DFT results

formula & space group & method & remark & result & measured \\
\hline
Na₂CdGeO₄ & I4̄2m & DFT-r2SCAN & - & formation energy -1.74 eV/atom & - \\
Hf₁₈Sn₅SbO₄₈ & P2 & DFT-r2SCAN & - & density 8.87 g/cm³; energy above competing phases 43 meV/atom; cohesive energy 7.01 eV/atom & - \\
Li₁₁CuMo₆O₂₄(011̄) & P1 & DFT-r2SCAN & - & surface energy 0.44 J/m2 & - \\
SiC & R3m & DFT-HSE06 & - & theoretical band gap 2.83 eV & SiC (6H, P63mc): band gap 3.0 eV (UV-Vis-NIR transmission) \\
Rh₄Zr₃Te₄(100) & I4̄2m & DFT-r2SCAN & on (100), next to Rh & barrier to splitting adsorbed H2 in r2SCAN 0.00 eV; transition-state energy for splitting H2 in r2SCAN -0.80 eV; energy of H2's fragments side by side in r2SCAN -0.98 eV & - \\
Si39P2Se40S39 & P1 & vdW-DF3-opt2 & - & theoretical band gap 0.51 eV & - \\
RhTc₂O₆(112̄0) & P3̄1m & DFT-r2SCAN & - & surface energy 1.23 J/m2 & - \\
LiCa₂ICl₄ & P1̄ & r²SCAN+rVV10 & - & volume 29.8 Å³/atom & - \\